Simulation summary

ordered Zr0.5Ti0.5PdCuIn (space group P-4m2, No. 115) was studied in LDA, where its cell volume per atom equals 15.7 Å^3/atom.

AgCuGa4 (space group P4/mmm) was studied in HSE12s, where its cell volume per atom equals 18.0 Å^3/atom.

Within GGA-PBEsol, SrPt2ZnMg (space group I-4m2, No. 119) is found to have a cell volume per atom of 20.1 Å^3/atom.

Mg2CdO3 (space group Cmcm, No. 63) was studied in r²SCAN, where its cell volume per atom equals 10.8 Å^3/atom.

HfGeN2O (space group I4mm, No. 107) was studied in LDA, where its cell volume per atom equals 14.9 Å^3/atom.

Within GGA-PBEsol, RaMgBiH (space group P3m1, No. 156) is found to have a cell volume per atom of 27.2 Å^3/atom.

In3Ga4NAs6 (space group Cm, No. 8) was studied in GGA-PBEsol, where its cell volume per atom equals 22.8 Å^3/atom.

Within r²SCAN, zinc-blende ZnS (space group F-43m, No. 216) (+3% [110] uniaxial strain) is found to have a cell volume per atom of 19.8 Å^3/atom. As measured, unstrained ZnS (F-43m) has a volume of 19.78 Å³/atom (diffraction).

Within GGA-PBEsol, TiSi3O8 (space group Pmmm, No. 47) is found to have a cell volume per atom of 8.5 Å^3/atom.

Within r²SCAN, TlSiO3 (space group P-31m) is found to have a cell volume per atom of 14.6 Å^3/atom.

Within r²SCAN, NaZn2GaO4 (space group I-42m, No. 121) (+1% isotropic strain within the (110) plane) is found to have a cell volume per atom of 12.3 Å^3/atom.

Within GFN1-xTB (tight binding), InGa2Al2As5 (space group I-4m2) is found to have a cell volume per atom of 23.4 Å^3/atom.

LaRu2B2 (space group Fddd, No. 70) was studied in SevenNet-l3i5 (machine-learned potential), where its cell volume per atom equals 15.3 Å^3/atom.

Within CHGNet 0.3.0 (machine-learned potential), NaAgF2 (space group P21/m, No. 11) (-1% [100] uniaxial strain) is found to have a cell volume per atom of 14.3 Å^3/atom.

Ta5Ni (space group P2/m) was studied in r²SCAN, where its cell volume per atom equals 16.8 Å^3/atom.

Within MS1, Al2GaB2P5 (space group Cm, No. 8) is found to have a cell volume per atom of 16.6 Å^3/atom.

Within EAM (force field), Cu3Ti (space group Fm-3m) is found to have a cell volume per atom of 13.7 Å^3/atom.

Within GGA-PBEsol, CdBiS2Br (space group C2/m, No. 12) is found to have a cell volume per atom of 24.3 Å^3/atom. In the lab, CdBiS2Br (C2/m) shows a volume of 24.94 Å³/atom (293 K, diffraction).

Within r2SCAN+rVV10, Ti4GeC2S (space group P-6m2, No. 187) is found to have a cell volume per atom of 12.8 Å^3/atom.

Within MS1, BaCaMg (space group I4mm) (+2% biaxial strain in the (110) plane) is found to have a cell volume per atom of 44.1 Å^3/atom.

Within MACE-MPA-0 (machine-learned potential), LaTi2CoPd (space group I4mm) is found to have a cell volume per atom of 19.5 Å^3/atom.

Within HSE06, YTiO (space group P4/nmm) is found to have a cell volume per atom of 15.3 Å^3/atom.

Within optB88-vdW, MgLa3Y2 (space group P4/mmm, No. 123) (-0.75% [110] uniaxial strain) is found to have a cell volume per atom of 33.0 Å^3/atom.

Within vdW-DF3-opt2, PbSn3S4 (space group Cmmm, No. 65) is found to have a cell volume per atom of 24.9 Å^3/atom.

NbWB2 (space group Pmc21, No. 26) was studied in HSE06, where its cell volume per atom equals 10.7 Å^3/atom.

AcCuF6 (space group C2/m) (at 10 GPa) was studied in HSE06, where its cell volume per atom equals 11.8 Å^3/atom.

AuAg4 (space group I4/m, No. 87) (at 5 gigapascals) was studied in GGA-PBEsol, where its cell volume per atom equals 16.1 Å^3/atom.

Within r²SCAN, HfZrMoIr (space group F-43m) is found to have a cell volume per atom of 17.7 Å^3/atom.

Within GGA-PBEsol, MgZnS2 (space group I-42d) is found to have a cell volume per atom of 20.8 Å^3/atom.

Ca3Zn2Ga (space group P4/mmm) (-0.5% biaxial strain in the (100) plane) was studied in HSE06, where its cell volume per atom equals 25.2 Å^3/atom.

CsRbLi4BiSb (space group Pmm2, No. 25) (at 4 gigapascals) was studied in r²SCAN, where its cell volume per atom equals 26.7 Å^3/atom.

Within HSE06, AuMg4 (space group I4/mmm, No. 139) (remark: doubtful: it relaxed to a cell whose proportions differ from the given one's by over 8%) is found to have a cell volume per atom of 20.5 Å^3/atom.